First-principles data

HSE06+D3 predicts that monoclinic Cu2In2Se3S (space group C2, no. 5) has a calculated least direct gap of 1.06 eV, a calculated band gap with spin-orbit coupling of 1.00 eV, a density of 5.67 g/cm³ and an energy above competing phases of 1 meV/atom. Experiment gives CuInS0.5Se1.5 (alloy, I-42d) a band gap of 1.0 eV (film, spray pyrolysis). Experiment gives CuInSe1.5S0.5 (alloy, I-42d) a band gap of 1.1 eV (film, 295 K, optical transmission). QSGW with the vertex gives tetragonal ordered Mg0.5Hg0.5Se (space group I-42d, no. 122) a band gap by QSGW with the vertex of 2.26 eV and a least direct gap by QSGW with the vertex of 2.26 eV. r²SCAN gives a (321)-oriented surface of cubic Ba2PtTe (space group Fm-3m, no. 225) a surface energy of 0.40 J/m². r2SCAN+rVV10 predicts that monoclinic VI2Br (space group C2/m, no. 12) has a formation energy of -0.85 eV per atom.